In the lab, Li2Mn(SO4)2 (P21/c) shows a volume of 12.13 Å³/atom (298 K, diffraction). HSE06 gives monoclinic lithium manganese sulfate an atomic volume of 12 Å³ per atom.

r2SCAN+rVV10 gives SmBe2ScS5 (space group Amm2) a ΔHf of -1.8 eV atom⁻¹.

r2SCAN+rVV10 predicts that NaGaSn (space group P63mc) has a ΔHf of -0.2 eV atom⁻¹.

r²SCAN gives YWB4 (space group Cmmm) a net spin moment of 0.0 μ_B/atom.

r2SCAN+U+rVV10 predicts that Y2BiNiO6 (space group P1) has a ΔHf of -2.5 eV atom⁻¹.

r2SCAN+D4 predicts that Sb2As2Te3 (space group R-3m) has a bulk modulus K of 42 GPa.

r²SCAN gives RuAl2Sn4 (space group P2/m) a net spin moment of 0.0 μ_B/atom.

r²SCAN predicts that GaHf2O4 (space group Imm2) has a ΔHf of -3.2 eV atom⁻¹.

r²SCAN predicts that Cd2MnO4 (space group I4/mmm) has a mass per unit volume of 7.22 g/cm^3, an E_hull (compound itself excluded from the hull) of 166 meV/atom and a cohesive energy Ec of 3.85 eV atom⁻¹.

r²SCAN predicts that Cr7N (space group C2/m) has a net spin moment of 0.0 μ_B/atom.

r2SCAN+rVV10 predicts that SiTeSe (space group I41/acd) has a net spin moment of 0.0 μ_B/atom.

As measured, Cs2Mn3S4 (Ibam) has a volume of 26.86 Å³/atom (diffraction). r²SCAN predicts that Cs2Mn3S4 (space group Ibam) has an atomic volume of 27 Å³ per atom.

r2SCAN+rVV10 gives CrNbRuSe6 (space group P1) a mass per unit volume of 6.36 g/cm^3, an E_hull (compound itself excluded from the hull) of 56 meV/atom, a cohesive energy Ec of 4.42 eV atom⁻¹ and a Fermi-level density of states of 0.27 per eV per atom.

r2SCAN+rVV10 predicts that MnRu2Se5 (space group P21) has a ΔHf of -0.6 eV atom⁻¹.

r2SCAN+rVV10 gives PtO(SeO4) (space group I-4) a mass per unit volume of 6.96 g/cm^3, an E_hull (compound itself excluded from the hull) of 112 meV/atom and a cohesive energy Ec of 3.82 eV atom⁻¹.

In experiments on NiTe (P63/mmc), the formation enthalpy is -37.6 kJ/mol (NiAs type, 298 K). r²SCAN predicts that NiAs-type nickel monotelluride has a ΔHf of -0.1 eV atom⁻¹.

r²SCAN predicts that Co2IrSn (space group P21/m) has a maximum on-site magnetic moment of 1.99 Bohr magnetons, a magnetization of 0.00 T, an abs((N_↑ − N_↓)/(N_↑ + N_↓)) at EF of 0.00 % and an E(lowest non-FM order) − E(FM) of -9 meV per magnetic atom.

r2SCAN+rVV10 predicts that LaScC2 (space group P-1) has a mass per unit volume of 5.04 g/cm^3, an E_hull (compound itself excluded from the hull) of 271 meV/atom, a cohesive energy Ec of 6.16 eV atom⁻¹ and a Fermi-level density of states of 0.35 per eV per atom.

r2SCAN+rVV10 predicts that Pd2SnBi2 (space group Pnnm) has a net spin moment of 0.0 μ_B/atom.

r²SCAN predicts that Mn4FeCo7Zn8 (space group P1) has a shear modulus μ of 60 GPa and a Young's modulus of 155 GPa.

r2SCAN+rVV10 predicts that Sc2VTe5 (space group C2/m) has an atomic volume of 29 Å³ per atom.

PBEsol+DMFT at 600 K, paramagnetic gives Fe2GeO5 (space group P2/m) (double counting: following, kelvin: 600) an Eg (DMFT, paramagnetic) of 1.7 eV, a largest screened local moment along one axis from paramagnetic DMFT of 4.74 Bohr magnetons and a largest instantaneous local magnetic moment along one axis from DMFT of 4.76 Bohr magnetons.

r²SCAN gives the (101) facet of ordered Rb0.5Li0.5NO3 (space group Pc) a specific surface energy of 0.2 J/m2.

r2SCANh gives NaIrO2 (space group R-3m) an atomic volume of 11 Å³ per atom.

r2SCAN+rVV10 predicts that AgMoPO4F2 (space group P-1) has a maximum on-site magnetic moment of 1.08 Bohr magnetons and an E(lowest non-FM order) − E(FM) of -12 meV per magnetic atom.

r2SCAN+U gives CdMn2UO6 (space group P-1) a shear modulus μ of 34 GPa and a Young's modulus of 92 GPa.

r2SCAN+DMFT at 600 K predicts that V2Se9 (space group C2/c) has a fraction of states at the poorer edge of the gap from a single magnetic species in dynamical mean-field theory of 0.00 %.

r²SCAN gives Lu2Fe9B (space group P6/mmm) a ΔHf of -0.1 eV atom⁻¹.

HSE06 predicts that Tl6Ba6Hf4IrTa7O36 (space group P-3m1) has a calculated minimum direct energy gap of 2.97 eV.

r²SCAN predicts that the (001) facet of Mn2Co (space group I4/mmm) has a specific surface energy of 1.9 J/m2.

r2SCAN+U predicts that LiMnVF7 (space group Cc) has a mass per unit volume of 2.90 g/cm^3 and an E_hull (compound itself excluded from the hull) of 23 meV/atom.

r2SCAN+rVV10 predicts that BiFeInTe4 (space group Pc) has an atomic volume of 32 Å³ per atom.